Computed values

MgZn2WN4 (I-42m) / PBEsol / electron effective mass m*: 0.60 m_0
Ba2SiO4 (Fddd) / LDA / volume per atom: 16.6 Å³/atom; vs experiment: Ba2SiO4 (Pnma): volume = 15.84 Å³/atom (diffraction)
Al5As4Sb (I-4), -0.8% uniaxial strain along [001] / r2SCAN / average Poisson strain: 0.261 %
InWTiC (P-6m2, no. 187) / LDA / volume per atom: 14.1 Å³/atom